monoclinic Sn2NiPdAg4 (Pm), biaxially strained by -1% in the (001) plane / DFT-PBEsol / volume per atom 16.5 Å³/atom
ZrTiSe4 (P-4m2), at 0.5 GPa / DFT-PBE / volume per atom 22.9 Å³/atom; vs experimental value: ZrTiSe4 (P2/m) at ambient pressure: volume = 23.13 Å³/atom (diffraction)
cubic SnSrO3, P = 5 GPa / DFT-PBEsol / volume per atom 13.0 Å³/atom; vs experimental value: SnSrO3 (Pnma) at ambient pressure: volume = 13.07 Å³/atom (diffraction)
Ga5AlN6 (P3m1) / PET-OMAD-S+D3(BJ) (machine-learned potential) / volume per atom 11.0 Å³/atom
hexagonal Ge3Si3N8 (P-6), biaxially strained by -3% in the (0001) plane / PET-MAD-S 1.6+D3(BJ) (machine-learned potential) / volume per atom 10.7 Å³/atom
orthorhombic PbHgPt10Si2 (Pmmm), biaxially strained by -1.5% in the (100) plane / PET-OMat-S (machine-learned potential) / volume per atom 16.5 Å³/atom
orthorhombic RuTiHf2N4 (Pmmm), P = 6 GPa / SCAN / volume per atom 10.4 Å³/atom
SrPbTi2O6 (Pmn21) / DFT-PBE / volume per atom 12.3 Å³/atom
orthorhombic GaCo4Ge3 (Pmc2_1), P = 6 GPa / PET-OMat-S (machine-learned potential) / volume per atom 12.8 Å³/atom
Cs2Tl2Br3Cl3 (Fmm2), +1.6% uniaxial strain along [010] / MACE-MPA-0 (machine-learned potential) / volume per atom 39.9 Å³/atom
orthorhombic MoTiNbN3 (Amm2), biaxially strained by -1.6% in the (001) plane / DFT-r2SCAN / volume per atom 10.0 Å³/atom
orthorhombic Nb2O5 (Pmmn), -2% uniaxial strain parallel to [001] / DFT-PBEsol / volume per atom 13.7 Å³/atom; vs experimental value: unstrained Nb2O5 (C2/c): volume = 11.91 Å³/atom (diffraction)